Simulation summary

When tetradymite-type Bi₂Te₂Se is calculated with PBEsol+D3(BJ), the computed widest gap near the Fermi level is 0.206 eV and the computed gap between filled and empty levels is 0.206 eV. Measurements on it find a band gap of 0.3 eV (kawazulite, rhombohedral tetradymite-type, single crystal, 295 K, infrared reflectance with Kramers-Kronig analysis).
We ran MVS on Zr substituting for Ga (ZrGa) in wolframite-type gallium tantalate (doped with 12.5% zirconium) and found that its computed widest gap near the Fermi level is 4.293 eV and its computed gap between filled and empty levels is 0.000 eV. When undoped GaTaO4 (P2/c) is measured, the band gap is 4.61 eV (powder, diffuse reflectance).
We ran vdW-DF-cx on Si substituting for Al (SiAl) in Pb₂AlTaO₆ [R3̄, no. 148] (on 1 of 4 sublattice sites) (remark: doubtful: the moment doesn't fit the electron count, so bands are partly filled on this k-mesh) and found that its computed widest gap near the Fermi level is 2.713 eV and its computed gap between filled and empty levels is 0.000 eV.
We ran WC on RbScGeCl₆ [P312, no. 149] and found that its computed widest gap near the Fermi level is 3.152 eV and its computed gap between filled and empty levels is 3.152 eV.
We ran HSE06 on P substituting for As (PAs) (site 3 of 5) in In₄Al₄As₅Sb₃ [Cm, no. 8] (on 1 of 10 sublattice sites) and found that its computed widest gap near the Fermi level is 0.779 eV and its computed gap between filled and empty levels is 0.779 eV.
When MgCdZn₈Te₁₀ [P1, no. 1] is calculated with HSE06, the computed widest gap near the Fermi level is 2.101 eV and the computed gap between filled and empty levels is 2.101 eV.
We ran HSE06+D3(BJ) on Cl substituting for Br (ClBr) (site 2 of 4) in AlBr₄ [P1̄, no. 2] (doped with 12.5% chlorine) and found that its computed widest gap near the Fermi level is 3.564 eV and its computed gap between filled and empty levels is 3.564 eV.
When tetragonal scheelite bismuth vanadate is calculated with DD-r2SCANH, the computed widest gap near the Fermi level is 3.539 eV and the computed gap between filled and empty levels is 3.539 eV.
We ran r2SCAN0 on S substituting for O (SO) (site 1 of 4) in KLa₂TaO₆ [C2/m, no. 12] (on 1 of 24 sublattice sites) and found that its computed widest gap near the Fermi level is 5.386 eV and its computed gap between filled and empty levels is 5.386 eV.
When Sb substituting for S (site 2 of 3) in Cu3PS4 [Pmn21] (3.12% Sb) is calculated with HISS, the computed widest gap near the Fermi level is 1.191 eV, the net spin moment of the cell is 1 μB and the largest spin moment on one atom is 0.223 μB.
We ran r2SCAN+rVV10 on K₂Cu₃Ge₅O₁₄ [P1̄, no. 2] and found that its computed widest gap near the Fermi level is 1.328 eV and its computed gap between filled and empty levels is 1.328 eV.
We ran HSE06 on α-SrSiO3 [C2/c] and found that its computed widest gap near the Fermi level is 6.434 eV and its computed gap between filled and empty levels is 6.434 eV.